Computed values

## VAg6F12 (R-3)
r2SCAN results
volume: 15.0 Å³/atom

## Cu2Ni3Se8 (R-3m)
r2SCAN results
volume: 18.7 Å³/atom

## MgSc3O (Pm-3m)
r2SCAN results
volume: 18.0 Å³/atom

## MoTl2NaF6 (Fm-3m)
r2SCAN+U results
volume: 16.0 Å³/atom
observed: volume = 16.17 Å³/atom (diffraction)